At the DFT (PBEsol) level, substitutional platinum on the palladium site (Pt_{Pd}) in PdIn intermetallic in Pm-3m, #221 (substituted fraction x = 1/16) shows a ΔE_sub of 0.22 eV. According to hybrid DFT (HSE06), Al6PAs3Sb2 in P3m1, #156 has a computed largest eigenvalue gap in the neighborhood of the Fermi level of 1.160 eV and a computed occupied-unoccupied gap of 1.160 eV. At the WC level, neutral nickel on the platinum site (Ni_{Pt}) (next to 7 Al and 1 Ni) in Pt3NiCuAl7 intermetallic in Amm2, #38 (24-atom cell, μ_i = μ_i(pure element)) (remark: doubtful: it includes the strain energy of another functional's geometry) shows a formation energy of 1.20 eV. At the r2SCAN+rVV10 level, Ca3SiO in Imma, #74 shows a computed largest eigenvalue gap in the neighborhood of the Fermi level of 0.279 eV and a computed occupied-unoccupied gap of 0.279 eV. As measured, it has a band gap of 0.87 eV (powder, diffuse reflectance). At the r2SCAN+D3(BJ)-ATM level, a (10-10) slab of MgYPd intermetallic in P-62m, #189 (12.8 Å thick layer) shows an average DOS within approximately ±0.2 eV of the Fermi level of 0.819 states/eV per atom. According to DFT (r2SCAN), a neutral B interstitial in Nb4Ir3Rh in Pmmm (32-atom cell, from the pure elements) has a formation energy of 0.03 eV. According to DFT (r2SCAN), the (100) surface of InAlSb2 in P-4m2 (20.2 Å film) has a conduction band minimum below the vacuum level of 3.92 eV. According to HSE06+D3(BJ), NbMo2SSe5 in Cm (remark: doubtful: it includes the strain energy of another functional's geometry) has an E_form of -0.86 eV atom⁻¹. According to DFT (r2SCAN), neutral palladium on the magnesium site (Pd_{Mg}) in MgTi2Pd4Zn intermetallic in R-3m, #166 (supercell of 32 atoms) has a mean radial displacement of the defect's first coordination shell (positive outward) of 0.073 Å and a largest host-atom relaxation distance of 0.097 Å. According to DFT (PBEsol), a (100) slab of InSnBi intermetallic in I4mm, #107 (5.4 Å thick layer) has a γ_surf of 0.39 J m⁻². According to DFT (r2SCAN), Ca2AlNbO6 in P21/c has a computed E_g (direct) of 4.073 eV. According to hybrid DFT (HSE06), Co2Al3 in P-3m1 has an average DOS within approximately ±0.4 eV of the Fermi level of 0.512 states/eV per atom. According to hybrid DFT (HSE06), a (110) slab of Ba4Mg3Ag intermetallic in P4/mmm, #123 (8.9 Å thick layer) (remark: doubtful: it includes the strain energy of another functional's geometry) has a γ_surf of 0.44 J m⁻². According to DFT (r2SCAN), HgCd5Se3Te3 in P3m1, #156 has a computed largest eigenvalue gap in the neighborhood of the Fermi level of 0.214 eV and a computed occupied-unoccupied gap of 0.214 eV. According to GAM, a neutral vacancy on the oxygen sublattice (V_{O}) (2-fold site) in potassium strontium chromium oxide (K2SrCr2O8) in R-3m, #166 (52-atom cell, μ_i = μ_i(pure element)) (remark: doubtful: it includes the strain energy of another functional's geometry) has a formation energy of 3.21 eV. According to vdW-DF-cx, the (11-20) surface of Cd2HgSSe2 in P3m1 (4.3 Å film) (remark: doubtful: it includes the strain energy of another functional's geometry) has a γ_surf of 0.34 J m⁻².